Calculated properties

* Br6K2Th (P-31m, #162), ε_[11-20] = -1%, uniaxial: r²SCAN+rVV10+SOC ΔE vs. the undeformed cell 0.154 meV atom⁻¹, tension-positive uniaxial stress -0.123 GPa
* MoSi2-type AlAu2, ε_biax = -1% in the (001) plane: DFT-LDA (remark: without LO-TO splitting) highest Γ-point phonon frequency 230 cm⁻¹
* Ru, ε_[1-100] = +1%, uniaxial: r2SCAN meta-GGA (remark: doubtful: the k-mesh, or the interpolation on it, may be too coarse) lowest ω_opt(Γ) (< 0 if imaginary) 195.3 cm⁻¹
* ordered K1.5Rb0.5Sn0.5Ge0.5As2 (P1, #1): DFT (PBEsol) E_f -0.4 eV per atom
* Pb3S3Se2Sn2 (R3m, #160): PET-MAD-S 1.6 (machine-learned potential) V/N 27 Å³ per atom
* K3La2S6Tb (C2/m, #12): DFT (PBEsol) mean interatomic distance between terbium and its 6 nearest neighbouring atoms 2.765 Å, mean interatomic distance between lanthanum and its 6 nearest neighbouring atoms 2.871 Å
* MoSi2Ti3 (Fmm2, #42): vdW-DF3-opt1 V/N 15 Å³ per atom
* BaSbO3 (P-1): HSE06 hybrid DFT V/N 15 Å³ per atom
* Cu2Si2Y (I4/mmm, #139): r²SCAN+rVV10 E_f -0.7 eV per atom
* ordered In0.5Ga0.5N (P-4m2, #115), at 20 GPa: r2SCAN meta-GGA V/N 12 Å³ per atom
* AgAlScZn (F-43m, #216): DFT (PBEsol) Debye temperature from elastic wave velocities 324.4 K
* L12 Pd3V, ε_biax = +2.4% in the (111) plane, all other strains zero: HSE06 hybrid DFT (remark: not the ground state) calculated energy gap 0.0 eV
* Se4Sn2Te2Ti (C2/m, #12): rVV10 (remark: doubtful: it relaxed to a cell whose proportions differ from the given one's by over 8%) V/N 29 Å³ per atom
* Ag2I6Te (P-31m, #162): DFT-LDA E_f -0.5 eV per atom
* Ba6HfO8 (Fm-3m, #225), at 2 GPa: r2SCAN meta-GGA calculated energy gap 2.9 eV
* L10 IrNb, ε_[100] = -1%, uniaxial: OFR2 V/N 16 Å³ per atom [measured: unstrained IrNb (P4/mmm): volume = 15.67 Å³/atom (diffraction)]
* chalcopyrite As2MgSi, ε_biax = +3% in the (001) plane, all other strains zero: DFT-LDA lowest ω_opt(Γ) (< 0 if imaginary) 81.54 cm⁻¹
* K2Li2ZrTe4 (C222): r2SCAN meta-GGA E_f -1.2 eV per atom
* Al2BP3 (Imm2, #44): DFT (PBEsol) calculated energy gap 0.7 eV
* ordered Rb0.5Cs0.5ScS2 (P-6m2, #187): r2SCAN meta-GGA (remark: without LO-TO splitting) highest Γ-point phonon frequency 366 cm⁻¹
* Ag2MgS4Si (P-42m, #111): PET-OMAD-S (machine-learned potential) C44 25.87 GPa, ν_VRH 0.362, polycrystalline longitudinal sound velocity 4.806 km s⁻¹, isotropic aggregate VS 2.232 km s⁻¹, Debye temperature from elastic wave velocities 270.8 K
* MgCdZn2Se2S2 (C2): r²SCAN+D3(BJ)-ATM E_f -1.0 eV per atom
* ordered SbSeBr0.25Cl0.75 (P3m1, #156), ε_[1-100] = -1.2%, uniaxial: N12 calculated direct band gap 1.015 eV
* Al2C4Ti3W3 (P3m1, #156): PET-MAD-S 1.6 (machine-learned potential) C44 146.3 GPa, ν_VRH 0.244, polycrystalline longitudinal sound velocity 6.267 km s⁻¹, isotropic aggregate VS 3.646 km s⁻¹, Debye temperature from elastic wave velocities 521.8 K